{"compound": "ordered Ga₀.₅Al₀.₅N", "space_group": "R3m", "method": "r²SCAN", "calculated energy band gap [eV]": 3.21}
{"compound": "In3GaN4", "space_group": "R3m", "system": "(11-20) surface, 6.9 Å film", "method": "PET-MAD-S 1.6+D3(BJ) (machine-learned potential)", "surface energy [J/m²]": 1.61}
{"compound": "BiSbSeTe2", "space_group": "R3m", "system": "sheet, 1 layer", "method": "r2SCAN+D3(BJ)", "remark": "doubtful: it includes the strain energy of another functional's geometry", "formation energy per atom [eV per atom]": -0.20}
{"compound": "ordered In₀.₅Al₀.₅GaO₃", "space_group": "R3", "method": "MACE-MPA-0+D3(BJ) (machine-learned potential)", "elastic stiffness constant C44 [GPa]": 78.47, "maximum zone-centre vibrational frequency of the computational cell [cm-1]": 662.9, "mixing energy relative to InAl₃O₆ and InGa₃O₆ in the R3 structure [meV/atom]": 0.325, "Hill-averaged Poisson ratio": 0.307, "vL (polycrystal) [km s⁻¹]": 7.149, "vt (polycrystal) [km s⁻¹]": 3.775}
{"compound": "Si₂CGe", "space_group": "I4̄2d", "system": "(110) slab, 8.8 Å film", "method": "HSE03", "calculated energy band gap [eV]": 0.25}
{"compound": "scandium gallium oxide (ScGa₃O₆)", "space_group": "R3", "method": "WC", "calculated energy band gap [eV]": 3.11}
{"compound": "cerium copper germanide (CeCu₂Ge₂)", "space_group": "I4/mmm", "system": "Si_Ge defect, 1 in 10", "method": "GGA-PBE", "total spin moment ms of the cell [μB]": 3.084, "largest local magnetic moment (spin contribution) [μB]": 0.597}
{"compound": "Ni3Pd", "space_group": "Pmmn", "method": "GGA-PBE", "volume per atom [Å³ per atom]": 12.1}
{"compound": "ordered Mg₀.₂₅Zn₀.₇₅Te", "space_group": "I4̄2m", "system": "neutral Znᵢ defect, 32-atom cell, from the pure elements", "method": "MACE-MPA-0+D3(BJ) (machine-learned potential)", "formation energy E_f [eV]": 1.56}
{"compound": "sellaite (magnesium fluoride)", "system": "(001) slab, 10.7 Å film", "method": "r²SCAN", "electron affinity χ [eV]": 1.32}
{"compound": "Ta2Se", "space_group": "P4/nmm", "system": "Hf substituting for Ta (8-fold site), 1 in 16", "method": "PBE+D3(BJ)", "near-Fermi-level density of states (DOS, window half-width ≈ 0.4 eV) [states/eV per atom]": 0.477}
{"compound": "linnaeite (tricobalt tetrasulfide)", "system": "Al_Co defect (4-fold site), 16.7% Al", "method": "r2SCAN+rVV10", "near-Fermi-level density of states (DOS, window half-width ≈ 0.4 eV) [states/eV per atom]": 0.278, "DOS spin polarization near EF [%]": -75.28, "total spin moment ms of the cell [μB]": 2.001, "largest local magnetic moment (spin contribution) [μB]": 1.841}
{"compound": "Rh₃Pt intermetallic", "space_group": "Pm3̄m", "method": "GGA-PBEsol", "volume per atom [Å³ per atom]": 13.9}
{"compound": "molybdenum iron boride (MoFe₂B₄)", "space_group": "Immm", "system": "(001) slab, 18.8 Å film", "method": "WC", "net magnetization [μB/atom]": 0.29}
{"compound": "ordered In₀.₅Ga₀.₅P", "space_group": "Pmn2₁", "system": "(100) slab, 6.1 Å film", "method": "LDA", "ionization potential (IP) [eV]": 5.67}
{"compound": "ordered Cd₀.₅Mg₀.₅Te", "space_group": "P3m1", "system": "(112̄0) slab, 6.9 Å film", "method": "HSE06@PBE", "ionization potential (IP) [eV]": 6.05}
{"compound": "GeBiSbTe₄", "system": "Si_Sb defect in a sheet, 1 in 4", "method": "GGA-PBE", "remark": "doubtful: it includes the strain energy of another functional's geometry", "substitution energy [eV]": 0.81}
{"compound": "B2 CaCd", "space_group": "Pm3̄m", "system": "(110) slab, 10.7 Å film", "method": "RPBE", "calculated energy band gap [eV]": 0.00}
{"compound": "ordered Mg₀.₅Cd₀.₅Sc₂Al", "space_group": "R3̄m", "system": "neutral Al_Cd defect, 32-atom cell, from the pure elements", "method": "PET-MAD-S 1.6 (machine-learned potential)", "formation energy E_f [eV]": -0.23}
{"compound": "AgCrSe₂ (silver chromium diselenide)", "space_group": "R3m", "system": "under +1% of biaxial strain in the (0001) plane", "method": "r²SCAN", "largest local magnetic moment (spin contribution) [μB]": 2.964, "experiment": "AgCrSe2 (R3m): ordered moment = 2.53 μB (for Cr, at 1.5 K, by neutron diffraction, on a powder)"}
{"compound": "SiO₂ (silica)", "space_group": "C2", "system": "neutral Siᵢ defect, 24-atom cell, O-rich", "method": "r²SCAN", "remark": "doubtful: it includes the strain energy of another functional's geometry", "formation energy E_f [eV]": 12.57}
{"compound": "B27 titanium monosilicide", "system": "(001) slab, 9.9 Å film", "method": "GGA-PBE", "remark": "doubtful: it includes the strain energy of another functional's geometry", "surface energy [J/m²]": 2.40}
{"compound": "BaSrLa2Cu2B2O10", "space_group": "P4", "method": "GGA-PBEsol", "volume per atom [Å³ per atom]": 12.5}
{"compound": "ZrGa3", "space_group": "I4/mmm", "method": "GGA-PBEsol", "near-Fermi-level density of states (DOS, window half-width ≈ 0.4 eV) [states/eV per atom]": 0.292}
{"compound": "manganese iridium boride (MnIrB₄)", "space_group": "Pmm2", "method": "PET-OMat-S (machine-learned potential)", "formation energy per atom [eV per atom]": -0.26}
{"compound": "AuCuSnBi intermetallic", "space_group": "P3m1", "method": "PET-OMat-S (machine-learned potential)", "volume per atom [Å³ per atom]": 22.9}
{"compound": "GeSb2Se2Te2", "space_group": "R3m", "system": "sheet, 1 layer", "method": "rev-vdW-DF2", "remark": "doubtful", "ionization potential (IP) [eV]": 5.35}
{"compound": "L21 VMn₂Al", "system": "Ga_Al defect, 25% Ga", "method": "RPBE", "remark": "doubtful", "total spin moment ms of the cell [μB]": 7.979, "largest local magnetic moment (spin contribution) [μB]": 1.586}
{"compound": "Sc₂Ge₂S₅", "space_group": "P3̄m1", "method": "PET-OMAD-S (machine-learned potential)", "remark": "doubtful: it includes the strain energy of another functional's geometry", "formation energy per atom [eV per atom]": -1.16}
{"compound": "ordered Hf₀.₅Ti₀.₅O₂", "space_group": "P2₁", "system": "(001) slab, 5.0 Å film", "method": "GGA-PBE", "electron affinity χ [eV]": 1.99}
{"compound": "cubic dicalcium silicide", "method": "LDA", "volume per atom [Å³ per atom]": 29.2}
{"compound": "PtAu intermetallic", "space_group": "P4/mmm", "system": "neutral V_Pt defect, 32-atom cell", "method": "GGA-PBEsol", "average displacement of first-nearest-neighbor atoms away from the defect site [angstrom]": -0.039, "maximum change in position of a host atom [angstrom]": 0.068}